First-principles data

TiNi₃ [P6₃/mmc] by r2SCAN meta-GGA -> calculated energy band gap 0.0 eV
dihafnium sulfide [P6₃/mmc], (112̄0) surface, slab thickness = 8.4 Å by HSE06 hybrid DFT -> calculated energy band gap 0.0 eV
tetragonal GeP [I4mm], (110) surface, 7.5 Å film by DFT (PBEsol) -> calculated energy band gap 0.0 eV [observed: bulk GeP (C2/m): band gap = 0.9 eV]
SrAgAl2Si [Imm2], (010) surface, 6.6 Å film by HSE12s -> calculated energy band gap 0.0 eV
TiTa₅Ni₂ [P4̄m2] by HSE12s -> calculated energy band gap 0.0 eV
MgCdGa7 [Imm2] by DFT (PBEsol) -> calculated energy band gap 0.0 eV
GaAlSe₃ [R3c], (112̄0) surface, slab thickness = 12.9 Å by DFT (PBEsol) (remark: doubtful: the cells may differ in a second way, such as a distortion that only some of them made, so their differences needn't come from the stated change) -> calculated energy band gap 1.0 eV
Ti2Pt2Pd [P4/mbm], (100) surface, 14.6 Å film by DFT-LDA -> calculated energy band gap 0.0 eV
Zr2Ni3Sn2 [R3m], (11-20) surface, 6.5 Å film by HISS -> calculated energy band gap 0.0 eV
CoNiAl3 [P3m1] by rMS-RPBEl -> calculated energy band gap 0.0 eV
CdSn₃Se₄ [R3̄m], (101̄0) surface, slab thickness = 4.8 Å by HSE06 hybrid DFT (remark: doubtful: the cells may differ in a second way, such as a distortion that only some of them made, so their differences needn't come from the stated change) -> calculated energy band gap 0.8 eV
ZrTiSn, film, in (001) orientation,, ≈8-Å-thick layer with the outermost Sn substituted by Ga, indices in the ordered crystal's lattice basis by PBEsol+SOC -> calculated energy band gap 0.0 eV
YNi₄Ge [Cmmm] by SG4 -> calculated energy band gap 0.0 eV
SrRhAs [P2₁3] by HSE06 hybrid DFT -> calculated energy band gap 0.0 eV
AmAs [Fm3̄m] by r2SCAN meta-GGA -> calculated energy band gap 0.0 eV
ordered TiBr₀.₅Cl₁.₅I [Pm] by r2SCAN+D3(BJ) (remark: doubtful: the cells may differ in a second way, such as a distortion that only some of them made, so their differences needn't come from the stated change) -> calculated energy band gap 0.2 eV
hcp ruthenium [P6₃/mmc], (101̄1) surface, slab thickness = 10.2 Å by MS-B86bl -> calculated energy band gap 0.0 eV [observed: bulk Ru (P63/mmc): band gap = 0 eV (a metal, no gap)]
BiSbIn₂O₆ [R3] by r2SCAN meta-GGA -> calculated energy band gap 3.3 eV
Cr₄Ru [I4/m], (1 0 0) surface, slab thickness = 6.4 Å by DFT (PBEsol) -> calculated energy band gap 0.0 eV
Fe₅As [Cmmm], (0 1 0) surface, slab thickness = 5.9 Å by r2SCAN+SOC -> calculated energy band gap 0.0 eV
MoRhPt [I4mm], (1 1 0) surface, slab thickness = 3.9 Å by HSE06 hybrid DFT -> calculated energy band gap 0.0 eV
Ba₂AuO₂I [R3̄m], (112̄0) surface, slab thickness = 8.7 Å by r2SCAN meta-GGA -> calculated energy band gap 2.5 eV
AgHgPS₄ [I4̄] by HSE12 -> calculated energy band gap 2.8 eV [observed: AgHgPS4 (Pc): band gap = 2.63 eV (optical band gap)]
CuAgCd4Ga2Se8 [Pm] by DFT (PBEsol) -> calculated energy band gap 0.2 eV
Pb5S3Se2 [C2/m], (110) surface, 8.0 Å film by HSE06 hybrid DFT -> calculated energy band gap 1.6 eV
Mg3La4Y [P4/mmm], (110) surface, 8.2 Å film by HSE06 hybrid DFT -> calculated energy band gap 0.0 eV
SrZnOTe [P6₃mc], (112̄0) surface, slab thickness = 8.3 Å by HISS -> calculated energy band gap 3.7 eV
ordered PtTeSe₁.₅S₂.₅ [P1] by HSE06 hybrid DFT -> calculated energy band gap 0.6 eV
ZrTaNbMoS8 [Pmm2] by HSE06+D3(BJ) -> calculated energy band gap 0.0 eV
Ti₄Rh₅Al [P4/mmm] by HSE06 hybrid DFT -> calculated energy band gap 0.0 eV
TiMo₈ [I4/mmm], (1 1 0) surface, slab thickness = 13.3 Å by rev-vdW-DF2 -> calculated energy band gap 0.0 eV
FePt4Pd [P4/mmm], (110) surface, 3.9 Å film by HSE06 hybrid DFT -> calculated energy band gap 0.0 eV